Cr4SiS8 (F-43m, cubic) / r2SCAN+U, at 300 K with vibrations / finite-temperature volume V at 300 K (r²SCAN+U, vibrations included) 18.85 Å^3/atom
NiSnF6 (R-3, rhombohedral) / r2SCAN+U, at 300 K with vibrations / finite-temperature volume V at 300 K (r²SCAN+U, vibrations included) 13.28 Å^3/atom [experiment: volume = 13.18 Å³/atom (diffraction)]
Sr2GdMoO6 (P2_1/c, monoclinic) / r2SCAN+U, at 300 K with vibrations / finite-temperature volume V at 300 K (r²SCAN+U, vibrations included) 14.31 Å^3/atom
Cr2TiO5 (Cmcm, orthorhombic) / r2SCAN+U, at 300 K with vibrations / finite-temperature volume V at 300 K (r²SCAN+U, vibrations included) 11.15 Å^3/atom
Li4CoTeO6 (C2, monoclinic) / r2SCAN+U, at 300 K with vibrations / finite-temperature volume V at 300 K (r²SCAN+U, vibrations included) 9.52 Å^3/atom
inverse spinel NiFe2O4 (Imma, orthorhombic) / r2SCAN+U, at 300 K with vibrations / finite-temperature volume V at 300 K (r²SCAN+U, vibrations included) 10.52 Å^3/atom
ZnNi9O10 (P-1, triclinic) / r2SCAN+U, at 300 K with vibrations / finite-temperature volume V at 300 K (r²SCAN+U, vibrations included) 9.33 Å^3/atom